| Formula | Symmetry | System | Functional | Remark | E_f [eV/atom] | measured |
|---|---|---|---|---|---|---|
| TaHfN2 | P-3m1, no. 164 | - | PBEsol | - | -1.32 | - |
| Ge2TiO6 | I4/mmm, no. 139 | - | PBE | doubtful: it includes the strain energy of another functional's geometry | -1.51 | - |
| HgSiF6 | P4/mmm, no. 123 | - | SevenNet-l3i5 (machine-learned potential) | doubtful: it includes the strain energy of another functional's geometry | -2.11 | - |
| PbSiCSn | R3m, no. 160 | - | rev-vdW-DF2 | - | 0.35 | - |
| InCu5 | Pmm2, no. 25 | - | PBEsol | - | 0.08 | - |
| Al4Y4Ge3Si | Amm2, no. 38 | - | PBEsol | - | -0.72 | - |
| NiLi5Si2O8 | C2, no. 5 | - | PBE+U | - | -2.51 | - |
| CaMn3Ir4O12 | Im-3 | - | PBE+U | - | -1.60 | - |
| TaTiC2 | R-3m, no. 166 | - | PBE | doubtful: it includes the strain energy of another functional's geometry | -0.82 | - |
| Al4NP2As | R3m | - | PET-OMat-S (machine-learned potential) | - | -0.53 | - |
| AgCuAuSn | F-43m | - | LDA | doubtful: it includes the strain energy of another functional's geometry | 0.05 | - |
| Sc2SeTe2 | - | sheet | PBEsol | - | -1.31 | - |
| Sc2InGaO6 | R32 | R32 order with 100% unlike pairs | optB88-vdW | doubtful: it includes the strain energy of another functional's geometry | -2.86 | - |
| SnNbSe2Te2 | P2/m, no. 10 | - | PBE | - | -0.39 | - |
| PbSc2MgO6 | P-6m2, no. 187 | - | MACE-MPA-0 (machine-learned potential) | - | -2.50 | - |
| rock salt GeS | Fm-3m, no. 225 | - | revPBE | doubtful: it includes the strain energy of another functional's geometry | -0.21 | GeS (orthorhombic, Pnma): formation enthalpy = -69 kJ/mol |
| Zr2CS2 | I4/mmm | - | PBE+D3(BJ) | - | -0.92 | - |
| Al3MoTi4 | Cm, no. 8 | - | PET-OMAD-S (machine-learned potential) | - | -0.24 | - |
| VTaTiSi6 | P2, no. 3 | - | PET-OMat-S (machine-learned potential) | - | -0.49 | - |
| CoRuSi4 | R-3m, no. 166 | - | PBEsol | - | -0.45 | - |
| SnPbPSb | R3m, no. 160 | - | revPBE+D3(BJ) | - | 0.20 | - |
| Pb4Sn2Nb2O13 | Imm2 | - | revTPSS | doubtful: it includes the strain energy of another functional's geometry | -1.84 | - |
| Mg6TeS2Se3 | C2, no. 5 | - | PET-OMAD-S (machine-learned potential) | - | -1.21 | - |
| NbLiO3 | Amm2, no. 38 | - | r²SCAN | - | -2.75 | NbLiO3 (rhombohedral, R3c): formation enthalpy = -1342 kJ/mol, or -2.782 eV/atom (powder, 298 K, oxide melt solution calorimetry with thermochemical cycle) |